Computed values

[TM] tetragonal lithium aluminum selenide(110) surface [#122], 8.3 Å slab: calculated VBM–CBM gap = 2.92 eV [observed: bulk LiAlSe2 (Pna21): band gap 3.6 eV (powder, optical band gap)]
[DFT-PBEsol] CsTlZn2Sb2 [P-3m1]: calculated VBM–CBM gap = 0.15 eV
[DFT-PBEsol] orthorhombic Pd1 Se2 Sr1 [#63]: calculated VBM–CBM gap = 0.18 eV
[WC] L21 HoAu₂In: calculated VBM–CBM gap = 0.00 eV
[HSE12s] orthorhombic ordered Si₀.₅Sn₀.₅(001) surface [#69], slab thickness 16.4 Å, H-passivated: calculated VBM–CBM gap = 0.25 eV
[optPBE-vdW] orthorhombic In2 Sr1 Y3 [#26]: calculated VBM–CBM gap = 0.00 eV
[HSE12s] BaNCOI [Pnma]: calculated VBM–CBM gap = 5.64 eV
[DFT (LDA)] orthorhombic Al1 Ca1 Ni1(010) surface [#57], 15.0 Å slab: calculated VBM–CBM gap = 0.00 eV
[DFT-HSE06] hexagonal Ca1 Ni1 Si2 [#194]: calculated VBM–CBM gap = 0.00 eV
[RS-DDH] tetragonal zirconium nitride iodide [#129]: calculated VBM–CBM gap = 2.78 eV
[HSE12s+SOC] tetragonal Au1 Ba1 Sc1(100) surface [#129], 12.0 Å slab: calculated VBM–CBM gap = 0.00 eV
[DFT-r2SCAN] orthorhombic Li5 N4 Re1(010) surface [#59], 10.0 Å slab: calculated VBM–CBM gap = 2.81 eV
[r2SCAN+D3(BJ)+SOC] orthorhombic niobium tin carbide [#63]: calculated VBM–CBM gap = 0.00 eV [observed: Nb2SnC (P63/mmc): band gap 0 eV (a metal, no gap)]
[PBEsol+D3] Ca2Cu4SiGe [P-3m1], (10-10) surface, 3.5 Å film: calculated VBM–CBM gap = 0.00 eV
[PBEsol+DMFT] triclinic As2 Cu1 Mg2 O8(001) surface [#2], 12.4 Å slab: calculated VBM–CBM gap = 3.92 eV
[HSE06+D3] orthorhombic astatine [#64], two-dimensional crystal, N = 4 layers: calculated VBM–CBM gap = 1.38 eV
[r2SCAN+D3(BJ)] trigonal Ti2 V4 W3 [#164]: calculated VBM–CBM gap = 0.00 eV
[BEEF-vdW] monoclinic ordered Hg₀.₂₅Zn₀.₇₅Te [#8]: calculated VBM–CBM gap = 0.55 eV
[DFT-HSE06] orthorhombic Al3 Co1 Cu2 Sc2 Zr1(010) surface [#38], 11.3 Å slab: calculated VBM–CBM gap = 0.00 eV
[DFT-PBEsol] Al5As3Sb2 [Cm], (010) surface, 4.2 Å film: calculated VBM–CBM gap = 1.57 eV
[DFT-HSE06] tetragonal In2 Ir2 Sr1(100) surface [#129], 6.7 Å slab: calculated VBM–CBM gap = 0.00 eV
[HSE12] orthorhombic ordered In₀.₅Ga₀.₅N [#26]: calculated VBM–CBM gap = 2.01 eV [observed: In0.5Ga0.5N (alloy, wurtzite, P63mc): band gap 1.75 eV (film, 295 K, optical absorption)]
[GW (G0W0@r2SCAN)] monoclinic ordered Ga₀.₇₅Al₀.₁₂₅In₀.₁₂₅As₀.₈₇₅Sb₀.₁₂₅ [#8]: calculated VBM–CBM gap = 1.11 eV
[DFT-HSE06] trigonal Br6 Mg2 Mn1 [#162]: calculated VBM–CBM gap = 4.82 eV
[vdW-DF3-opt1] tetragonal Al4 Ni1 Pt1 Ru2(110) surface [#123], 10.6 Å slab: calculated VBM–CBM gap = 0.00 eV
[MVS] orthorhombic Al1 Cr1 Se3 [#36], two-dimensional crystal, N = 2 layers: calculated VBM–CBM gap = 0.75 eV
[HSE06+D3(BJ)] Mo3VSe7Te [Cm]: calculated VBM–CBM gap = 0.00 eV
[HSE12s+SOC] tetragonal Au1 Ca2 Sr1(110) surface [#99], 10.6 Å slab: calculated VBM–CBM gap = 0.00 eV
[HISS] ZrTiTa2Sn2Te12 [P1]: calculated VBM–CBM gap = 0.00 eV
[rMS-RPBEl] orthorhombic ordered Mg₀.₄Zn₀.₆S(100) surface [#44], 3.9 Å slab: calculated VBM–CBM gap = 3.67 eV
[DFT-HSE06] tetragonal B1 Ca1 Co2 P1(100) surface [#107], 3.6 Å slab: calculated VBM–CBM gap = 0.00 eV
[DFT-PBEsol] NiAs-type magnesium telluride(11-20) surface [#194], 8.4 Å slab: calculated VBM–CBM gap = 1.56 eV [observed: bulk MgTe (phase not stated): band gap 3.5 eV (approximate value)]